{"compound": "double perovskite La2MnTiO6", "method": "r2SCAN+U", "maximum on-site magnetic moment [μ_B]": 4.18, "magnetization [T]": 0.00, "lowest energy among non-FM spin configurations, referenced to FM [meV per magnetic atom]": -3}
{"compound": "Na2V(PO4)2", "space_group": "P-3", "method": "r2SCAN+U", "shear modulus [GPa]": 35, "E [GPa]": 89}
{"compound": "Ba6P2S3", "space_group": "P-3m1", "method": "hybrid DFT (HSE06)", "theoretical bandgap energy [eV]": 1.86}
{"compound": "CaAl2Te4", "space_group": "I422", "system": "neutral Te vacancy", "method": "r2SCAN with the RPA's correction", "Te vacancy formation energy with RPA correction [eV]": 2.74}
{"compound": "Mg2Sc2Sn2O9", "space_group": "P-3c1", "method": "DFT (r2SCAN)", "mass per unit volume [g cm⁻³]": 5.01, "energy above the convex hull of competing phases [meV atom⁻¹]": 43, "E_coh [eV atom⁻¹]": 5.69}
{"compound": "(1 0 3) Ba2LaCu2TaO9 surface", "space_group": "P4/mmm", "method": "DFT (r2SCAN)", "surface energy per unit area [J m⁻²]": 1.16}
{"compound": "L10 MnAl", "system": "neutral missing Mn atom (v_Mn)", "method": "DFT (r2SCAN)", "change in net magnetic moment per vacancy [μ_B]": 3.35}
{"compound": "M-Nb2O5", "space_group": "I4/mmm", "measured": "Nb2O5 (phase not stated): band gap 3.4 eV (approximate)", "method": "hybrid DFT (HSE06)", "theoretical bandgap energy [eV]": 2.85}
{"compound": "Mg17Zn5Ga2Se24", "space_group": "Pm", "method": "DFT (r2SCAN)", "bulk modulus B0 [GPa]": 48}
{"compound": "LiLaPd6B", "space_group": "F-43m", "method": "DFT (r2SCAN)", "mass per unit volume [g cm⁻³]": 9.34, "energy above the convex hull of competing phases [meV atom⁻¹]": -34, "E_coh [eV atom⁻¹]": 4.65, "density of states at the Fermi level [per eV per atom]": 0.18}
{"compound": "CuTa2O6", "space_group": "P42/mnm", "method": "r2SCAN+U+rVV10", "heat of formation [eV atom⁻¹]": -2.62}
{"compound": "HgWSe2", "space_group": "P63/mmc", "method": "r2SCAN+rVV10", "magnetic moment [μB/atom]": 0.00}
{"compound": "Sc3Mo2Si3", "space_group": "P63/mcm", "method": "DFT (r2SCAN)", "average formation energy E_f for a vacancy set [eV]": 2.66}
{"compound": "Cd4Ta2O9", "space_group": "P-3c1", "method": "DFT (r2SCAN)", "heat of formation [eV atom⁻¹]": -2.16}
{"compound": "LiCu15InB15S32", "space_group": "P-4", "method": "B3LYP", "mass per unit volume [g cm⁻³]": 3.85, "energy above the convex hull of competing phases [meV atom⁻¹]": 78}
{"compound": "Sc3BiAs", "space_group": "Pnma", "method": "DFT (r2SCAN)", "magnetic moment [μB/atom]": 0.00}
{"compound": "B25C6N25", "space_group": "Cm", "method": "hybrid DFT (HSE06)", "volume [Å³ per atom]": 10.9}
{"compound": "MgAl4O7", "space_group": "C2/c", "method": "HSEsol", "heat of formation [eV atom⁻¹]": -3.14}
{"compound": "(1 1 0) BaLaAlTiO6 surface", "space_group": "F-43m", "method": "DFT (r2SCAN)", "surface energy per unit area [J m⁻²]": 1.32}
{"compound": "ordered AlSb0.5As0.5", "space_group": "Pmn21", "method": "HSEsol", "theoretical bandgap energy [eV]": 1.31}
{"compound": "(10-10) Co3Ga surface", "space_group": "P63/mmc", "system": "slab: large", "method": "DFT (r2SCAN)", "ΔE_O* (r2SCAN) [eV]": 0.19}
{"compound": "Na2PoO4", "space_group": "Pbcn", "method": "DFT (r2SCAN)", "shear modulus [GPa]": 29, "E [GPa]": 76}
{"compound": "SrSc3Os2Ge", "space_group": "P4/nmm", "method": "DFT (r2SCAN)", "volume [Å³ per atom]": 21.0}
{"compound": "CaPtSiO5", "space_group": "P-1", "system": "compare: mixture", "method": "DFT (LDA)", "volume V calculated within the local density approximation (LDA) [Å³ per atom]": 11.06, "E_f (LDA) [eV atom⁻¹]": -2.381}
{"compound": "TiTa2O3", "space_group": "P4/mmm", "method": "DFT (r2SCAN)", "heat of formation [eV atom⁻¹]": -2.39}
{"compound": "Li2Ba2Mg2Al2GeSiN8", "space_group": "P-4", "method": "an estimate of Ce³⁺'s light (PBEsol ΔSCF and a learned potential's force constants, scaled to measurement)", "predicted energy of the 5d–4f luminescence of Ce³⁺ [eV]": 1.73}
{"compound": "TiV2MoO10", "space_group": "P21", "method": "r2SCAN+U", "theoretical bandgap energy [eV]": 2.18}
{"compound": "CoMn2Ti3(PO4)6", "space_group": "R3", "method": "r2SCAN+U", "remark": "the magnetic order is undecided", "magnetic moment [μB/atom]": 0.36}
{"compound": "CuCdZnTe3", "space_group": "C2/m", "method": "r2SCAN+rVV10", "theoretical direct band gap [eV]": 0.18, "theoretical electronic band gap Eg with SOC included [eV]": 0.16}
{"compound": "SrWO4", "space_group": "P21/c", "measured": "SrWO4 (scheelite, I41/a): bulk modulus 63 GPa (powder, ADXRD in diamond-anvil cell)", "method": "r2SCAN+rVV10", "bulk modulus B0 [GPa]": 59}
{"compound": "YPt2B", "space_group": "P6222", "method": "DFT (r2SCAN)", "shear modulus [GPa]": 55, "E [GPa]": 149}
{"compound": "La8PtTa6MoO32", "space_group": "P1", "method": "DFT (r2SCAN)", "mass per unit volume [g cm⁻³]": 7.61, "energy above the convex hull of competing phases [meV atom⁻¹]": 28, "E_coh [eV atom⁻¹]": 7.03}